* CaYSn2 in No. 123: HSEsol bulk modulus K 56 GPa
* ordered SnPbS0.5Se1.5 in No. 160: MACE-MPA-0 (machine-learned potential) bulk modulus K 45 GPa
* Sc3PtZn2 in No. 164: DFT-PBEsol bulk modulus K 105 GPa
* ordered LaCo2Sb1.5As0.5 in No. 38: DFT-PBEsol bulk modulus K 111 GPa
* NiCu3In2 in No. 164: DFT-HSE06 bulk modulus K 114 GPa
* Co5PtNi2 in I4/mmm: EAM (force field) bulk modulus K 187 GPa
* scheelite-type barium molybdate(VI) in No. 88: DFT-r2SCAN bulk modulus K 64 GPa; vs measured: bulk modulus = 56 GPa (scheelite, high-pressure synchrotron powder X-ray diffraction)
* Ba3In4O9 in No. 146: MACE-MPA-0+D3(BJ) (machine-learned potential) bulk modulus K 108 GPa
* Sc2GaAlN4 in P3m1: PET-OMAD-S (machine-learned potential) bulk modulus K 159 GPa
* PdCu7 in Fm-3m: PET-OMat-S (machine-learned potential) bulk modulus K 141 GPa
* ScInGaAl3P6 in No. 143: DFT-HSE06 bulk modulus K 81 GPa
* BaRu2C2 in No. 139: DFT-HSE06 bulk modulus K 115 GPa
* RbKNaRhH6 in P3m1: BLYP bulk modulus K 12 GPa
* caesium tin chloride in No. 62: DFT-PBEsol bulk modulus K 17 GPa
* GaPbO3 in No. 162: MACE-MPA-0 (machine-learned potential) bulk modulus K 29 GPa
* Hf2WPd in No. 123: BEEF-vdW bulk modulus K 158 GPa
* Sr2AgCd in Amm2: DFT-HSE06 bulk modulus K 24 GPa
* MoRh2Al in P4/mmm: PET-OMAD-S (machine-learned potential) bulk modulus K 231 GPa
* BaRh2Sn2 in I4/mmm: DFT-PBEsol bulk modulus K 73 GPa
* Sr3CdIn2 in P4/mmm: DFT-PBEsol bulk modulus K 30 GPa
* BaScGeF in No. 129: DFT-HSE06 bulk modulus K 42 GPa
* Pt2CuAl in No. 139: PET-OMAD-S (machine-learned potential) bulk modulus K 202 GPa
* Ti2MoAl in Fm-3m: PET-OMAD-S (machine-learned potential) bulk modulus K 149 GPa
* Li2PbBr4 in No. 12: DFT-PBEsol bulk modulus K 9 GPa